DFT results

r²SCAN predicts that Ga$_{16}$FeBi$_{7}$S$_{32}$ (I4, #79) has a calculated band gap of 0.86 eV. HSE predicts that mullite-type Fe$_{4}$Bi$_{2}$O$_{9}$ has a calculated band gap of 3.58 eV. In the lab, Fe4Bi2O9 (Pbam) shows a band gap of 2.1 eV (approximate value). r²SCAN+rVV10 gives fcc lead a calculated band gap of 0.00 eV. In the lab, it shows a band gap of 0 eV (a metal, no gap). HSE predicts that Pb2Nb2O7 (Cmc21) has a calculated band gap of 3.82 eV. GW (G0W0 from r²SCAN) predicts that LuPrSe$_{3}$ (Cmcm, #63) (start: r²SCAN) (remark: 4f levels left out) has a calculated band gap of 1.58 eV. When it is measured, the optical gap is 1.56 eV (at an unstated temperature, by diffuse reflectance). HSE gives NaErTi2O6 (Pmn21) (remark: 4f levels left out) a calculated band gap of 4.09 eV. GW (G0W0 from r²SCAN) gives Al$_{3}$LuC$_{3}$ (P6$_{3}$/mmc, #194) (start: r²SCAN) a calculated band gap of 0.77 eV. r²SCAN gives Be2PbSnP4 (I-4) a calculated band gap of 0.42 eV. G0W0 with spin-orbit coupling gives HgNa$_{2}$Te$_{2}$ (Ibam, #72) a calculated band gap of 1.38 eV. HSE predicts that defect chalcopyrite zinc aluminum selenide has a calculated band gap of 3.31 eV. Experiment gives it a band gap of 3.5 eV (single crystal, 298 K). QSGW gives ZrTl$_{2}$Te$_{3}$ (P2$_{1}$/m, #11) a calculated band gap of 0.69 eV. G0W0 with spin-orbit coupling predicts that bismuth germanate (I$\bar{4}$3d, #220) has a calculated band gap of 5.17 eV. As measured, Bi4Ge3O12 (I-43d) has a band gap of 4.1 eV (eulytite, 298 K, approximate value). HSE predicts that pyrochlore Pt$_{2}$Nd$_{2}$O$_{7}$ (remark: 4f levels left out) has a calculated band gap of 2.69 eV. evGW0 gives magnesium hafnate (R3c, #161) a calculated band gap of 7.97 eV. HSE predicts that TaBe$_{8}$Cd$_{31}$Te$_{40}$ (P1, #1) has a calculated band gap of 0.52 eV. r²SCAN+rVV10 gives TeSeO$_{4}$ (Cc, #9) a calculated band gap of 3.37 eV. r²SCAN+rVV10 predicts that ZnCd$_{3}$Te$_{4}$ (R3m, #160) has a calculated band gap of 1.13 eV. DD-RSH-CAM with spin-orbit coupling predicts that GaSiSe (R$\bar{3}$m, #166) has a calculated band gap of 1.86 eV. r²SCAN+rVV10 gives BiTmTe$_{3}$ (R3m, #160) (remark: 4f levels left out) a calculated band gap of 1.28 eV. r²SCAN predicts that MoAs$_{4}$ (C2/c, #15) has a calculated band gap of 0.00 eV. GGA-PBEsol predicts that HoTcAl (Imma) (remark: 4f levels left out) has a calculated band gap of 0.00 eV. HSE gives KAc5Se8 (I-4) a calculated band gap of 2.81 eV. HSE predicts that Bi$_{4}$Ba$_{8}$O$_{17}$ (Cm, #8) has a calculated band gap of 2.17 eV. r²SCANh predicts that SrTi2Nb2O6 (P4/mmm) has a calculated band gap of 0.00 eV. r²SCAN+rVV10 predicts that MgCdSn2As4 (I-4) has a calculated band gap of 0.55 eV. r²SCAN gives Zn$_{2}$PtBa$_{3}$ (Pnma, #62) a calculated band gap of 0.00 eV. HSE predicts that ZrCs$_{4}$Te$_{4}$ (P4$_{2}$/nmc, #137) has a calculated band gap of 3.02 eV. HSEsol predicts that Zn$_{15}$Hg$_{8}$Mg$_{8}$PbSe$_{32}$ (P$\bar{4}$, #81) has a calculated band gap of 1.26 eV. DD-RSH-CAM with spin-orbit coupling gives Zn4Se3S (R3m) a calculated band gap of 2.96 eV. HSE gives ZrAgCsTe$_{3}$ (P2$_{1}$/m, #11) a calculated band gap of 0.68 eV. HSE gives AgKTe (Pnma, #62) a calculated band gap of 1.44 eV. r²SCAN gives AlGa$_{3}$Sr$_{2}$ (P$\bar{6}$m2, #187) a calculated band gap of 0.00 eV.